Computed values

Al8N4AsP3 (space group Cm, No. 8), ε = +2.25% along [010], all other strain components zero
functional: TPSSh
calculated band gap: 0.71 eV

YNb2Al4 (space group I4/mmm, No. 139)
functional: WC
density of states within about 0.2 eV of the Fermi level: 0.557 states/eV per atom

Ta6SiC2 (space group P-6)
functional: DFT-r2SCAN
energy of formation: -0.21 eV per atom

CuNiAl (space group P3m1, No. 156)
functional: PET-OMat-S (machine-learned potential)
remark: without LO-TO splitting
top optical phonon: 375 cm⁻¹

MnFe2Ni5 (space group Cmmm, No. 65)
functional: SCAN
remark: doubtful: it includes the strain energy of another functional's geometry
energy of formation: -0.12 eV per atom

Mg4CdHgS6 (space group P2/m, No. 10)
functional: TASK
hole mass (harmonic mean over directions): 0.678 m_e

La3VSb5 (space group P63/mcm, No. 193)
functional: PET-OMat-S (machine-learned potential)
shear modulus (Hill average): 29.49 GPa
Young's modulus (Hill average): 75.56 GPa
elastic constant C11: 99.53 GPa
elastic constant C12: 44.29 GPa
elastic constant C13: 31.16 GPa
elastic constant C33: 105.3 GPa

V (space group Im-3m, No. 229), -2% biaxial strain parallel to (111)
functional: DFT-r2SCAN
calculated band gap: 0.00 eV
lab value: unstrained V (Im-3m): band gap = 0 eV (a metal, no gap)

C10H12N2O8Se2 (space group P-1, No. 2), same cell size and shape as C10H12N2O8S2
functional: r²SCAN+D3(BJ)
remark: doubtful
hole mass (harmonic mean over directions): 6.509 m_e

Hg3Zn4Te7 (space group R3m, No. 160), -4.5% biaxial strain parallel to (0001)
functional: BEEF-vdW
energy relative to the unstrained cell: 30.95 meV/atom
mean in-plane stress, positive in tension: -3.422 GPa

Ru4Co2MnNi (space group Amm2, No. 38)
functional: PET-OMat-S (machine-learned potential)
lowest optical phonon at the zone centre (negative if imaginary): 102.7 cm⁻¹

Mg3CdHgSeTe4 (space group Cm, No. 8)
functional: MACE-MPA-0 (machine-learned potential)
shear modulus (Hill average): 13.16 GPa
Young's modulus (Hill average): 35.01 GPa
Poisson's ratio (Hill average): 0.330
longitudinal speed of sound in a polycrystal: 3.312 km/s
transverse speed of sound in a polycrystal: 1.667 km/s
elastic Debye temperature: 171.4 K